First-principles data

Al4SbSiTe3 in P3m1 by HSE06 → calculated min. direct gap 0.81 eV, calculated SOC-corrected band gap 0.58 eV
LiAl7As6S2 in Pbam, germanium-on-arsenic substitution by the study of a defect (r2SCAN+rVV10, against HSE06's band edges, with one trapped carrier's self-interaction removed) → energy of formation of the defect with the Fermi energy at the gap centre, in the growth limit that favours it 0.29 eV
KTi3ON3 in P4/nmm by r2SCAN → bulk elastic modulus 125 GPa
MgHgSe2 in Pmn21 by r2SCAN+rVV10 → cell volume per atom 27 Å³/atom
(11-2)-oriented CaScHf3N5 surface in C2/m by r2SCAN → E_surf 1.4 J/m^2
Sr3SnI2 in C2/m by r2SCAN+rVV10 → bulk elastic modulus 21 GPa
Ac3Si6N11 in P4bm by r2SCAN → cell volume per atom 13 Å³/atom
La3Pt3Bi4 in I-43d, (310) surface by r2SCAN+rVV10 → E_surf 1.0 J/m^2
CsLi17VSb5S24 in P1 by r2SCAN+rVV10 → cell volume per atom 23 Å³/atom
PtP4F12 in I-43m by r2SCAN+rVV10 → magnetic moment per atom 0.0 μB per atom
X1-Ho2SiO5 by r2SCAN → cell volume per atom 12 Å³/atom [measured: volume 12.47 Å³/atom (diffraction)]
Co3Ni2Te in P63/m by r2SCAN → maximum atomic magnetic moment μ_max 2.01 Bohr magnetons, saturation magnetization 0.90 T, abs((N_↑ − N_↓)/(N_↑ + N_↓)) at EF 41 %, energy of the lowest non-ferromagnetic order relative to the ferromagnetic state 44 meV per magnetic atom
KTlHg2S4 in I222 by r2SCAN+rVV10 → shear modulus 12 GPa, Young's modulus (Y) 32 GPa
Ti2Te3 in R-3 by r2SCAN+rVV10 → cell volume per atom 25 Å³/atom
Ru2PoTe3 in R-3 by r2SCAN+rVV10 → density 9.70 g/cm^3, energy relative to competing phases 16 meV per atom, crystal binding energy relative to isolated atoms 4.20 eV atom⁻¹
Cu6PtTe6 in P-31m by r2SCAN+rVV10 → magnetic moment per atom 0.0 μB per atom